We ran r²SCAN on MnPd5 (Cmmm, #65) and found that its theoretical electronic band gap is 0.00 eV. We ran HSE on Ti2N2ICl (Pmma) and found that its theoretical electronic band gap is 0.95 eV. We ran HSE on LaNdRhIrO6 (R3, #146) (remark: 4f levels left out) and found that its theoretical electronic band gap is 2.42 eV. We ran HSE on NaAlSi5 (Cmc2_1, #36) and found that its theoretical electronic band gap is 0.44 eV. We ran r²SCAN on FeNi2 (Immm, #71) and found that its theoretical electronic band gap is 0.00 eV. When rhombohedral BaTiO3 (R3m, #160) is calculated with HSE, the theoretical electronic band gap is 3.98 eV. When BaTiO3 (tetragonal, P4mm) is measured, the band gap is 3.26 eV (298 K). We ran HSE on Hf2ZrN4 (R-3m, #166) and found that its theoretical electronic band gap is 1.95 eV. We ran PBE0 on alpha-GaO(OH) and found that its theoretical electronic band gap is 6.20 eV. In the lab, GaO(OH) (Pnma) shows a band gap of 4.9 eV (nanostructure, UV-vis absorption). We ran HSE on CuAg2Ge2Si3P6 (I-42m, #121) and found that its theoretical electronic band gap is 0.83 eV. We ran HSE on ZnGa2GeN4 (I-42m, #121) and found that its theoretical electronic band gap is 3.00 eV. As measured, ZnGa2GeN4 (alloy, P63mc) has a band gap of 3.02 eV. When InGaSe2 (R3m, #160) is calculated with r²SCAN, the theoretical electronic band gap is 1.03 eV. When Ga3SeS2 (C2/m, #12) is calculated with HSE06+D3, the theoretical electronic band gap is 2.43 eV. We ran r²SCAN+U on GaCrVO4Cl (C2/m, #12) and found that its theoretical electronic band gap is 1.07 eV. When RbNaAl2(CN2)4 (P2_12_12, #18) is calculated with r²SCANh, the theoretical electronic band gap is 4.51 eV. When CdSiO3 (P2_1/c, #14) is calculated with r²SCAN+rVV10, the theoretical electronic band gap is 3.30 eV. Experimentally, it has a band gap of 5.1 eV (powder, 10 K, synchrotron UV-VUV luminescence excitation edge). We ran HSE on La2HgThO6 (R-3m, #166) and found that its theoretical electronic band gap is 3.40 eV. When RbBaSb (P6_3/mmc, #194) is calculated with HSE, the theoretical electronic band gap is 0.90 eV. When NdAlO3 (R-3c, #167) is calculated with HSE (remark: 4f levels left out), the theoretical electronic band gap is 5.73 eV. When SrBeI4 (Pnma, #62) is calculated with HSE, the theoretical electronic band gap is 4.28 eV. We ran r²SCAN+U on TiW18O38 (C2/m, #12) and found that its theoretical electronic band gap is 0.00 eV. When KBa3Hg2Sb2O12 (Pn-3m, #224) is calculated with r²SCAN+rVV10, the theoretical electronic band gap is 0.00 eV. We ran DD-RSH-CAM with spin-orbit coupling on Mg3ZnO4 (Pm-3m, #221) and found that its theoretical electronic band gap is 6.17 eV. When BS (P2/m, #10) is calculated with HSE, the theoretical electronic band gap is 2.62 eV. Experiment gives BS (rhombohedral (r-BS), R-3m) an optical gap of 3.1 eV (powder, absorption onset at 400 nm, p-type, UV-vis absorption). When HgGa2Si6Se2 (P-3m1, #164) (start: r²SCAN) is calculated with GW (G0W0 from r²SCAN), the theoretical electronic band gap is 1.69 eV. When NaGa3SnP4 (P3m1, #156) is calculated with HSE, the theoretical electronic band gap is 1.37 eV. When TaNbN2 (P-6, #174) is calculated with r²SCAN, the theoretical electronic band gap is 0.00 eV. We ran r²SCANh on Zn3Ti4Mo3O20 (P2/c, #13) and found that its theoretical electronic band gap is 3.62 eV. We ran HSE06+D3 on SnGeSe2 (R3m, #160) and found that its theoretical electronic band gap is 0.40 eV. We ran HSE on Cu6V2SeS7 (R3m, #160) and found that its theoretical electronic band gap is 1.95 eV. When In4P2Te3 (Imm2, #44) is calculated with HSE, the theoretical electronic band gap is 0.45 eV. When NiSiSe (Pca2_1, #29) is calculated with HSE, the theoretical electronic band gap is 0.37 eV. We ran r²SCAN+rVV10 on NOF3 (R3m) and found that its theoretical electronic band gap is 6.03 eV.